Calculated properties

r²SCAN run on orthorhombic SrMgB8 (Pmn21) (remark: doubtful: it includes the strain energy of another functional's geometry) finished: formation energy = -0.16 eV/atom
GGA-PBEsol run on orthorhombic YScInN3 (Imm2) finished: formation energy = -1.23 eV/atom
GGA-PBEsol run on orthorhombic MgSiAs2 (Pna21) finished: formation energy = -0.28 eV/atom
PW91 run on cubic ordered Ba0.5Sr0.5HfO3 (Fm-3m) (remark: doubtful: it includes the strain energy of another functional's geometry) finished: formation energy = -3.59 eV/atom
PET-OMAD-S (machine-learned potential) run on Zn3MoN4 (Pmn21) finished: formation energy = -0.31 eV/atom
GGA-PBEsol run on TiWNi2Si4 (P2/m) (remark: doubtful: it includes the strain energy of another functional's geometry) finished: formation energy = -0.41 eV/atom
GGA-PBE run on hexagonal Y5Si3B (P63/mcm) finished: formation energy = -0.57 eV/atom
r²SCAN run on orthorhombic ordered Sc0.25Ga0.5Al0.25N (Cmm2) (remark: doubtful: it includes the strain energy of another functional's geometry) finished: formation energy = -0.97 eV/atom
GGA-PBE run on tetragonal Mo9NiSi6 (I-42m) finished: formation energy = -0.38 eV/atom
GGA-PBEsol run on quartz (SiO2) (P3221) finished: formation energy = -2.88 eV/atom [experiment: formation enthalpy = -910.9 kJ/mol (298 K, Kubaschewski thermochemical tables)]
GGA-PBEsol run on orthorhombic ordered Ta0.25Nb0.75N (Pmm2) finished: formation energy = -1.34 eV/atom
GGA-PBE run on rhombohedral DyTlSeTe (R3m) finished: formation energy = -1.18 eV/atom